DFT results

Ga4Al4Te3SeS4 in P3m1 | HSE06+D3 | computed band gap 1.79 eV
C₅₄H₅₈Ge₂ in P1̄ | PET-OMAD-S+D3(BJ) (machine-learned potential) | lowest optical phonon at the zone centre (negative if imaginary) 27.96 cm⁻¹
Cd₈GaSi in P1 | AM05 (remark: doubtful: it includes the strain energy of another functional's geometry) | formation energy 0.13 eV per atom
C₂₈H₃₀O₂S₂ in P1̄, at 2 GPa | PET-MAD-S 1.6+D3(BJ) (machine-learned potential) | volume 8.3 Å³ per atom; vs measured: C28H30O2S2 (P-1) at ambient pressure: volume 9.95 Å³/atom (293 K, diffraction)
LiY2Cu2 in P4/mbm | PET-OMat-S (machine-learned potential) | volume 21.3 Å³ per atom
MnAu2In in Pmmm | DFT-PBEsol | lattice constant a 3.681 Å | lattice constant b 4.303 Å | lattice constant c 4.374 Å | density 13.51 g/cm³ | mean distance to the nearest neighbour 2.831 Å
L12 Pt₃Al, +1.6% biaxial strain in the (110) plane | DFT (LDA) | volume 14.6 Å³ per atom
In₄SeS in P3̄m1 | r²SCAN+rVV10 | computed band gap 0.00 eV
PrPtPdMg in P6₃mc | PET-OMat-S (machine-learned potential) (remark: without LO-TO splitting) | highest zone-center phonon 265 cm⁻¹
α-MoO₃, +2.4% biaxial strain in the (010) plane | rev-vdW-DF2 | volume 13.3 Å³ per atom; vs measured: unstrained MoO3 (Pnma): volume 12.68 Å³/atom (293 K, diffraction)
RuCu7 in Fm-3m | DFT-r2SCAN | density of states within about 0.2 eV of the Fermi level 0.614 states/eV per atom
Mn₅Co in Amm2 | vdW-DF2 | formation energy 0.00 eV per atom
BaSeP₂O₈ in C2/m, -1.5% biaxial strain in the (001) plane | MACE-MPA-0 (machine-learned potential) | volume 14.3 Å³ per atom
LaInS2 in R-3m, at 1.5 GPa | DFT-r2SCAN | electron effective mass 1.28 electron masses
Pt3Pd2In in Fddd, at 5 GPa | PBEsol+DMFT | largest lasting moment of a d shell in the paramagnet 0.024 μB | largest instantaneous moment of a d shell 0.706 μB | mass enhancement of the quasiparticles 1.016
Sn₂Ge₁₃Si in P3m1 | DFT-PBEsol | computed band gap 0.00 eV
Fe2Co2Sn in R-3m | DFT-r2SCAN | formation energy -0.01 eV per atom
HgZn₃S₃Te in R3m | DFT-HSE06 | computed band gap 0.00 eV
Be₃Zn₃Se₄Te₂ in P3m1 | DFT-HSE06 | computed band gap 1.99 eV
Pb₅Sn₂Se₂Te₅ in R3m | SevenNet-l3i5 (machine-learned potential) | elastic constant C44 33.39 GPa | Poisson's ratio (Hill average) 0.276 | longitudinal speed of sound in a polycrystal 3.030 km/s | transverse speed of sound in a polycrystal 1.686 km/s | elastic Debye temperature 174.1 K
MnPt₇Si₂ in I4/mmm | DFT-PBEsol | lattice constant a 3.929 Å | lattice constant c 19.45 Å | density 16.33 g/cm³ | mean distance to the nearest neighbour 2.502 Å | shortest distance from Mn to its first shell of neighbours 2.779 Å | longest distance from Mn to its first shell of neighbours 2.781 Å
Sc₄SSe₃Te₂ in R3m | r²SCAN+D3(BJ) | hole mass (harmonic mean over directions) 0.475 m_e
CdV2S6 in C2/m | optB88-vdW (remark: doubtful) | density of states within about 0.2 eV of the Fermi level 0.416 states/eV per atom
Sr3Ca3SeTeS4 in C2 | PET-MAD-S 1.6 (machine-learned potential) | volume 27.4 Å³ per atom